HSE06@PBE predicts that the ZnHg$_{2}$CdS$_{4}$(010) surface (No. 8) (8.2 Å film) has a calculated VBM–CBM gap of 2.1 eV.
r²SCAN+D3(BJ) predicts that a two-dimensional structure of ordered CdI$_{1.5}$Cl$_{0.5}$ (No. 166) (3 layers) has a calculated E$_{g}$^dir of 2.473 eV.
PBEsol predicts that Ti$_{2}$HfN$_{3}$ (No. 10) has an average distance from Hf to its 6 nearest neighbors of 2.179 Å.
PET-OMat-S+D3(BJ) (machine-learned potential) predicts that a neutral In vacancy in InAlPSb (R3m) (28-atom cell, from the pure elements) has a formation energy of 3.6 eV.
LDA gives N substituting for C (next to 6 Zr) in Hf3Zr2C5 (R-3m) (20% N) a DOS within ~0.4 eV of E$_{F}$ of 0.168 states/eV per atom.
PBEsol gives a (001) film of MgAg2 (about 10 Å thick ({0001} on the underlying hexagonal axes)) a work function of 4.2 eV.
PET-OMat-S (machine-learned potential) gives a neutral Ca-on-Mg antisite defect in MgCaO$_{4}$ (No. 14) (24-atom cell, from the pure elements) a formation energy of -0.5 eV.
PBEsol predicts that the FeLiAs(100) surface (No. 129) (3.8 Å film) has a calculated VBM–CBM gap of 0.0 eV.
In experiments on undoped GeO2 (rutile, P42/mnm), the band gap is 4.68 eV (10 K, optical absorption). PBE predicts that a neutral O vacancy in rutile GeO2 (P42/mnm) (24-atom cell) has a calculated maximum gap around the Fermi energy of 1.098 eV and a calculated highest occupied to lowest unoccupied eigenvalue gap of 1.098 eV.
r2SCAN gives a (010)-oriented cryolite-type Na3ScCl6 surface (slab thickness = 10.8 Å) a VBM depth below vacuum of 7.4 eV.
PBEsol gives the SnNaP(11$\bar{2}$0) surface (No. 186) (3.9 Å film) a VBM depth below vacuum of 3.6 eV.
LDA predicts that the ordered Ge$_{0.5}$Si$_{0.5}$O$_{2}$(110) surface (No. 20) (10.2 Å film) has a γ$_{surf}$ of 1.3 J/m^2.